Calculated properties

Compound, Space group, System, expt., Functional, Result
Ge2SSe, Pmc21, "sheet, 4 layers", "bulk Ge2SSe (alloy, Pnma): band gap 1.28 eV (optical absorption)", HSE06@PBE, calculated band gap 1.31 eV
Fe2Pt2NiPd, P1, -, -, EAM (force field), transverse speed of sound in a polycrystal 1.943 km/s; elastic Debye temperature 278.5 K
ZrTaCN, R3m, "niobium atom occupying a tantalum lattice site, 25% Nb doping, +4.5% biaxial strain in the (0001) plane", -, revPBE, density of states within about 0.4 eV of the Fermi level 0.345 states/eV per atom
WTiRu2O8, Cmm2, -, -, PET-MAD-S 1.6 (machine-learned potential), shear modulus (Hill average) 98.51 GPa; Young's modulus (Hill average) 259.1 GPa